First-principles data

Formula  Symmetry  Case  observed  Method  Remark  Result
Pt3Ir  P4/mmm  -  -  r²SCAN  -  average DOS within approximately ±0.2 eV of the Fermi level 1.595 states/eV per atom
SnBi  Fm-3m  -  -  vdW-DF-C09  without LO-TO splitting  highest Γ-point phonon frequency 77 cm⁻¹
CoNiSi2  Pmn21  +2% biaxial strain in the (100) plane, other dimensions held  -  GGA-PBE  doubtful  strain energy 11.42 meV per atom
w-boron nitride  -  -  BN (hexagonal, P63/mmc): highest zone-centre phonon = 1370 cm⁻¹ (Lorentz oscillator parameters from literature infrared data)  GGA-PBEsol  without LO-TO splitting  highest Γ-point phonon frequency 1117 cm⁻¹
ordered Mg0.5Zn0.5O  R-3m  -1.6% biaxial strain in the (0001) plane  -  DFT-LDA  -  volume per atom 9.2 Å^3/atom
SnZnCdO4  Imma  -  -  GGA-PBEsol  -  ΔEf -1.45 eV per atom
IrScSi3  I4mm  -  -  GGA-PBE  -  average DOS within approximately ±0.2 eV of the Fermi level 0.307 states/eV per atom
CaLi4Se2I2  P4/mmm  -  -  PBE+SOC  doubtful: it includes the strain energy of another functional's geometry  ΔEf -1.34 eV per atom